Computed values

Crystal & Symmetry & Theory & Remark & Result & measured \\
\hline
M'-YTaO$_{4}$ & - & RPBE & - & lattice constant a 5.159 Å; lattice constant b 5.742 Å; lattice constant c 5.352 Å; cell angle β 95.34 degrees & a = 5.108 Å (powder XRD, on the paper's own axes) \\
α-Al$_{2}$O$_{3}$ & R$\bar{3}$c, no. 167 & RPBE & - & lattice constant a 4.843 Å; lattice constant c 13.226 Å & a = 4.758, c = 12.991 Å (α) \\
marcasite-type FeSe$_{2}$ & - & B3LYP & - & lattice constant a 4.857 Å; lattice constant b 5.909 Å; lattice constant c 3.694 Å & a = 4.783, b = 5.777, c = 3.579 Å (50 K, diffraction, on the paper's own axes) \\
In$_{2}$BP$_{3}$O$_{12}$ & P6$_{3}$/m, no. 176 & GGA-PBE & - & lattice constant a 8.322 Å; lattice constant c 7.906 Å & a = 8.17, c = 7.737 Å (293 K, diffraction) \\
CsTmCdTe$_{3}$ & Cmcm, no. 63 & GGA-PBE & - & lattice constant a 4.512 Å; lattice constant b 17.374 Å; lattice constant c 11.810 Å & a = 4.457, b = 16.824, c = 11.696 Å (293 K, diffraction, on the paper's own axes) \\
monoclinic WO$_{3}$ & P2$_{1}$/c, no. 14 & vdW-DF2 & it relaxed far from the starting structure & lattice constant a 7.522 Å; lattice constant b 7.714 Å; lattice constant c 10.846 Å; cell angle β 133.14 degrees & a = 7.297, b = 7.528, c = 7.68 Å (monoclinic, powder, P21/n setting, XRD Rietveld refinement, on the paper's own axes) \\
defect chalcopyrite CdIn$_{2}$Te$_{4}$ & - & SCAN & - & lattice constant a 6.326 Å; lattice constant c 12.540 Å & a = 6.205, c = 12.401 Å (X-ray diffraction) \\
tetragonal Na3SbS4 & P-421c & r2SCAN+D4 & - & lattice constant a 7.084 Å; lattice constant c 7.292 Å & a = 7.167, c = 7.299 Å (298 K, powder XRD) \\
Heusler Ni$_{2}$MnIn & - & BEEF-vdW & - & lattice constant a 6.113 Å & a = 6.068 Å (diffraction) \\
Ni$_{3}$B & Pnma, no. 62 & PBE0 & - & lattice constant a 5.067 Å; lattice constant b 6.604 Å; lattice constant c 4.356 Å & a = 5.227, b = 6.613, c = 4.39 Å (powder XRD, on the paper's own axes) \\
TiOBr & Pmmn, no. 59 & HSEsol & - & lattice constant a 3.468 Å; lattice constant b 3.751 Å; lattice constant c 8.827 Å & a = 3.487, b = 3.787, c = 8.529 Å (diffraction, on the paper's own axes) \\
Ni2SiO4 & Fd-3m & AM05 & - & lattice constant a 8.022 Å & a = 8.02 Å (spinel, high-pressure phase) \\